Compound; Symmetry; Case; Theory; Theoretical minimum direct band gap [eV]; experimental value
ZnSb₂O₆ (zinc antimonate); C2/m, monoclinic; external pressure of 20 GPa; M05; 4.185; ZnSb2O6 (P42/mnm) at ambient pressure: band gap = 3.31 eV (single crystal, 295 K, UV-vis absorption edge)